Ga12AgTb4 (space group Im-3m, No. 229); DFT (r2SCAN); atomic volume: 19.0 Å3/atom
enargite-type Cu3SbS4; DFT (r2SCAN); bulk modulus K: 76 GPa
Gd5Te7 (space group C2/m, No. 12); DFT (r2SCAN) (remark: the magnetic order is undecided); site magnetic moment (max.): 7.09 μ_B; magnetisation μ_0M: 0.00 T; absolute spin polarisation at the Fermi level: 0.00 %; ferromagnetic stabilization energy relative to the lowest competing magnetic order: -3 meV per magnetic atom
LiGeSbTe3 (space group P3m1, No. 156), (10-12)-oriented surface; DFT (r2SCAN); surface energy: 0.20 J m⁻²
Rh7Te10 (space group P-1, No. 2); DFT (r2SCAN); atomic volume: 22.7 Å3/atom
Zn4Cr3P8O28Se (space group P1); r2SCAN+U; atomic volume: 11.6 Å3/atom
CuPb3Ge5O14 (space group C2/c, No. 15); DFT (r2SCAN) (remark: the magnetic order is undecided); total magnetic moment per atom: 0.04 Bohr magnetons per atom
Ru15B24P (space group P3m1, No. 156); DFT (r2SCAN); calculated electronic band gap: 0.00 eV
aluminum selenide (space group Cc, No. 9); hybrid DFT (HSE06); calculated direct band gap: 2.95 eV; vs measured: band gap 3.1 eV
Ti11Ba2O24 (space group P1, No. 1); hybrid DFT (HSE06); ΔE_f: -3.21 eV per atom
rhombohedral chromium tribromide; r2SCAN+rVV10; D_calc: 4.58 g/cm³; formation energy ΔE_cp relative to the most competing phases: -249 meV per atom; cohesive energy per atom: 3.13 eV per atom; vs measured: density 4.63 g/cm³, cohesive energy 2.94 eV per atom (heats of formation)
Al2MgGe2 (space group P-3m1, No. 164); DFT (r2SCAN); atomic volume: 19.6 Å3/atom
SnLa2Te (space group C2/c, No. 15); DFT (r2SCAN); calculated electronic band gap: 0.00 eV
AlGe (space group P-1), interstitial N; DFT (r2SCAN); E_bind (single N interstitial): 0.24 eV; relaxation volume of one N interstitial: 9.2 Å3; total magnetic moment of the cell with one extra N atom relative to the pristine cell: 0.00 μ_B
TaCuRb2Se4 (space group Fddd, No. 70); r2SCAN+rVV10; atomic volume: 30.3 Å3/atom; vs measured: volume 31.01 Å³/atom (diffraction)
ZnSiAsP (space group Cc, No. 9), (11-1)-oriented surface; DFT (r2SCAN); surface energy: 0.96 J m⁻²
Ga3CoHoGe (space group I4/mmm, No. 139); r2SCAN+rVV10; bulk modulus K: 95 GPa
MgCdSi2As4 (space group I-4); DFT (r2SCAN); D_calc: 4.32 g/cm³; formation energy ΔE_cp relative to the most competing phases: -2 meV per atom; cohesive energy per atom: 3.26 eV per atom
CuIrSc (space group Imma, No. 74), (121)-oriented surface; DFT (r2SCAN); surface energy: 1.95 J m⁻²
Al2MgGeN4 (space group Pmn21, No. 31); DFT (r2SCAN); STH binding energy: 0.235 eV; hole polaron level above the VBM: 0.88 eV
CdAl4As3PSe (space group R3m), neutral Al vacancy; DFT (r2SCAN); total magnetic moment change ΔM upon vacancy formation: 1 μ_B
cubic barium titanate; r2SCAN+U+rVV10; total magnetic moment per atom: 0.00 Bohr magnetons per atom
Al5Ni2Nd (space group Immm, No. 71); DFT (r2SCAN); ΔE_f: -0.62 eV per atom
Mo2Ta (space group I4/mmm, No. 139), (110)-oriented surface; the study of adsorption in HSE06 (starting from r2SCAN's structures); hydrogen adsorption energy calculated with the HSE06 hybrid functional: -1.01 eV
Ni6Sc3Ge2 (space group Im-3m, No. 229), (110)-oriented surface; DFT (r2SCAN); ΔE_ads of undissociated H2 at the r²SCAN level: -0.21 eV
ditungsten nitride (space group I41/amd, No. 141); r2SCAN+rVV10; calculated electronic band gap: 0.00 eV
monoclinic zirconia, Mg in an interstitial position (Mg_i); DFT (r2SCAN); E_bind (single Mg interstitial): -3.01 eV; voltage on addition of one Mg atom: -1.50 V; relaxation volume of one Mg interstitial: 9.0 Å3; total magnetic moment of the cell with one extra Mg atom relative to the pristine cell: 0.00 μ_B
Ni4Cu5 (space group I4/mmm); r2SCAN+rVV10; ΔE_f: 0.04 eV per atom
SnCdAg2SeS3 (space group Cm, No. 8); DFT (r2SCAN); shear modulus: 14 GPa; tensile modulus: 39 GPa
SnAl2La2 (space group Cmcm, No. 63), (010)-oriented surface; DFT (r2SCAN) (remark: on (010), N next to La, H to La and Sn); dissociation barrier of adsorbed NH3 (r2SCAN): 0.94 eV; ΔE‡_diss from NH3(g) (r²SCAN): 0.30 eV; r2SCAN transition-state energy for NH3 dissociation: 0.301 eV
MnAsSe4 (space group C2/m); r2SCAN+rVV10; total magnetic moment per atom: 0.40 Bohr magnetons per atom
RuV20Si4C7 (space group Cmm2, No. 35), (221)-oriented surface; DFT (r2SCAN); surface energy: 2.62 J m⁻²